First-principles data

1. Ba<sub>2</sub>NCl (space group R-3m, no. 166): vdW-DF2 effective mass of electrons 0.64 m₀
2. TiV<sub>2</sub>Ge<sub>2</sub> (space group P4/mbm, no. 127): PET-MAD-S 1.6 (machine-learned potential) K<sub>0</sub> 143 GPa
3. ordered BeSiP<sub>1.5</sub>Sb<sub>0.5</sub> (space group C2, no. 5): GGA-PBEsol Debye temperature derived from elastic moduli 537.6 K, hole effective mass (harmonic mean over directions) 0.260 m₀
4. Ag3AuTe2 (space group I4_132): HSE theoretical E<sub>g</sub> (direct) 0.652 eV; vs experiment: band gap 0.58 eV (cubic petzite, powder, 300 K, UV-Vis-NIR diffuse reflectance)
5. CaTiCl<sub>6</sub> (space group R-3m, no. 166): r2SCAN+D3(BJ) (remark: doubtful: it relaxed to a cell whose proportions differ from the given one's by over 8%) hole effective mass (harmonic mean over directions) 3.539 m₀
6. Ti<sub>4</sub>NbCo<sub>5</sub> (space group P4/mmm, no. 123), under 16 GPa pressure: rMS-RPBEl (remark: doubtful) total magnetic moment per atom 0.33 μB per atom
7. Ca<sub>2</sub>Ni<sub>2</sub>Al (space group Immm, no. 71): r²SCAN V/N 19.7 Å³ per atom
8. stannite Cu<sub>2</sub>ZnSiTe<sub>4</sub> (space group I-42m, no. 121): GGA-PBEsol V/N 26.1 Å³ per atom
9. Ho<sub>2</sub>CN<sub>2</sub>O<sub>2</sub> (space group P-3m1, no. 164), under 10 GPa pressure: GGA-PBEsol relative volume change -6.605 %
10. K<sub>2</sub>PdF<sub>3</sub>Cl (space group Amm2, no. 38): GGA-PBEsol cell length a 3.584 Å, cell length b 9.533 Å, cell length c 8.032 Å, crystal density 3.353 g/cm³, average nearest-neighbor distance 2.226 Å
11. PdNiSn<sub>2</sub> (space group P4mm, no. 99): DFT-LDA (remark: doubtful: it includes the strain energy of another functional's geometry) heat of formation -0.26 eV per atom
12. Rb<sub>2</sub>CaBr<sub>2</sub>I<sub>2</sub> (space group I4/mmm, no. 139): GGA-PBEsol G<sub>VRH</sub> 6.59 GPa, aggregate Young's modulus Y (VRH) 17.25 GPa, elastic stiffness c11 36.79 GPa, elastic stiffness c12 6.17 GPa, elastic stiffness c13 6.17 GPa
13. Bi<sub>2</sub>O<sub>2</sub>Te (space group I4/mmm, no. 139), biaxially strained by +1.6% in the (100) plane: PET-OMAD-S (machine-learned potential) energy difference ΔE with respect to the unstrained lattice 3.559 meV per atom, direction-averaged in-plane stress σ<sub>ip</sub> (positive for tension) 1.600 GPa
14. Al2B3P4As (space group R3m), -3% biaxial strain in the (0001) plane, other dimensions held: r²SCAN energy difference ΔE with respect to the unstrained lattice 26.22 meV per atom, direction-averaged in-plane stress σ<sub>ip</sub> (positive for tension) -9.563 GPa
15. Y<sub>2</sub>NiPdGe (space group Imm2, no. 44): r²SCAN heat of formation -0.79 eV per atom
16. In<sub>4</sub>GeS<sub>3</sub> (space group I4/mmm, no. 139), under 0.5 GPa pressure: r²SCAN electronic density of states near the Fermi level (within about 0.2 eV) 0.253 states/eV per atom
17. LiBiOSe (space group P4/nmm, no. 129): GGA-PBEsol V/N 17.4 Å³ per atom
18. C<sub>4</sub>H<sub>9</sub>NO<sub>4</sub>Se (space group Pc, no. 7), under 2 GPa pressure: MACE-MPA-0+D3(BJ) (machine-learned potential) V/N 9.4 Å³ per atom
19. ordered Sn<sub>0.5</sub>Si<sub>2.5</sub>N<sub>4</sub> (space group Pm, no. 6), +6.75% shear deformation between [010] and [001]: GGA-PBEsol hole effective mass (harmonic mean over directions) 1.246 m₀, 50th-percentile optical transition energy 8.767 eV, energy difference ΔE with respect to the unstrained lattice 13.07 meV per atom, shear stress τ 5.459 GPa
20. ScGaB<sub>2</sub>O<sub>6</sub> (space group R-3, no. 148): HSE06+BSE E<sub>b</sub> (lowest direct exciton) 1.155 eV, lowest bright exciton energy 5.570 eV, refractive index at 589 nm including excitonic effects 1.974
21. open-framework Si (Si24) (space group Cmcm, no. 63), -0.8% strain applied along the [001] axis: HSE maximum first-shell bond length around silicon 2.368 Å, mean strain normal to the load axis 0.145 %
22. ordered Ba<sub>0.5</sub>Sr<sub>0.5</sub>LaNO (space group R3m, no. 160), R3m atomic arrangement with 40% mixed pairs: r²SCAN theoretical band-gap energy 1.43 eV
23. ordered HfIrCoIn<sub>0.5</sub>Ga<sub>0.5</sub> (space group P-4m2, no. 115), (001)-plane biaxial strain: +2%, cell clamped out of plane: r²SCAN (remark: doubtful) energy difference ΔE with respect to the unstrained lattice 16.11 meV per atom
24. C20H12F2N4O4 (space group Cc): rVV10 (remark: without LO-TO splitting) highest Γ-point phonon frequency 3180 1/cm